First-principles data

With HSE06 hybrid DFT, we obtain for TaAl4 (R-3m) a formation energy per atom of -0.07 eV/atom.
With DFT (PBEsol), we obtain for ordered Sr0.5Ba0.5F2 (R-3m) (remark: doubtful) a hole effective mass (harmonic mean over directions) of 4.985 m₀.
Calculations on Ga4AlP4As (I-4m2) with r²SCAN+rVV10 yield a formation energy per atom of -0.54 eV/atom.
With PET-OMAD-S (machine-learned potential), we obtain for HfTaNi4Si4 (Cmmm) (at 20 GPa) (remark: without LO-TO splitting) a highest Γ-point phonon frequency of 627 cm-1.
With HSE06 hybrid DFT, we obtain for Zr6NiInGa (P-6) a bulk modulus K of 113 GPa.
With HSE06 hybrid DFT, we obtain for Ti2Pd2GeSi (R3m) a calculated Eg^dir of 1.652 eV.
Calculations on NaGaVO4 (I-4) with DFT (PBEsol) (remark: without LO-TO splitting) yield a highest Γ-point phonon frequency of 785 cm-1.
Calculations on SrSi2 (Pnma) with DFT (PBEsol) yield a formation energy per atom of -0.36 eV/atom. As measured, SrSi2 (I41/amd) has a formation enthalpy of -120.9 kJ/mol (298 K, Knudsen effusion mass spectrometry and weight loss).
With DFT-LDA, we obtain for YTlPbI6 (P312) an average volume per atom of 41.4 Å^3/atom.
With DFT (PBEsol), we obtain for HfPtPdCu (I-4m2) (+2.4% biaxial strain in the (001) plane, other dimensions held) (remark: without LO-TO splitting) a highest Γ-point phonon frequency of 164 cm-1.
With BLYP, we obtain for Mg2Zn2S3Te (R3m) an average volume per atom of 25.1 Å^3/atom.
Calculations on Co4CuAgAl2 (Cmmm) with HSE06 hybrid DFT yield a density of electronic states g(E) within roughly 0.4 eV on either side of the Fermi level of 0.211 states/eV per atom, a degree of spin polarisation around EF of 25.96 %, a highest Γ-point phonon frequency of the simulation cell of 303.5 cm-1 and a largest on-site spin moment of 1.973 μ_B.